First-principles data

InAs in P4_2/mnm, no. 136
functional: r2SCAN+D3(BJ)
calculated bandgap energy: 0.20 eV
measured: InAs (F-43m): band gap = 0.42 eV (at 2 K, by photoluminescence, on a single crystal)